CsCd4Bi3 (P4/mmm), +1.2% uniaxial strain along [110]; r2SCAN-L; D(E) averaged from about 0.2 eV below to about 0.2 eV above EF: 0.125 states/eV per atom
Sn2FeBa3O9 (P-3m1, no. 164), pressurized to 5 GPa; LDA+U; D(E) averaged from about 0.4 eV below to about 0.4 eV above EF: 0.273 states/eV per atom; spin polarisation near the Fermi level: 33.48 %; largest local spin magnetic moment μ_spin: 3.785 μ_B
Pt2SnS3Se3 (Cm, no. 8); rev-vdW-DF2; E_f: -0.44 eV per atom
Si7Ge5 (Cm, no. 8); r²SCAN; mean distance between the Si site and its first-shell neighbors: 2.709 Å
AuPt4Ti5 (P4/mmm, no. 123); HSE06; frequency of the lowest Γ-point optical mode (negative values denote imaginary frequencies): 44.16 1/cm
Ni7Mn (P-6m2, no. 187); PBEsol; average volume per atom: 10.6 Å³ per atom
Cu2Nb (Immm, no. 71); HISS (remark: doubtful); D(E) averaged from about 0.2 eV below to about 0.2 eV above EF: 0.225 states/eV per atom; average electron speed at the Fermi level: 6.659 10⁵ m/s
WTi2Ge2 (P4/mbm, no. 127); r2SCAN+SOC; average volume per atom: 15.5 Å³ per atom
Lu2LaO4 (Cmcm, no. 63); PBEsol; frequency of the lowest Γ-point optical mode (negative values denote imaginary frequencies): 50.77 1/cm
Al2In4P5As (P3m1, no. 156); r²SCAN; orientationally averaged effective hole mass (harmonic average): 0.269 m₀
C15 PuNi2 (Fd-3m); r²SCAN; average volume per atom: 14.8 Å³ per atom [measured: volume = 15.29 Å³/atom (diffraction)]
VBaO2H (P4/mmm, no. 123); PBEsol; magnetic moment: 0.00 μB/atom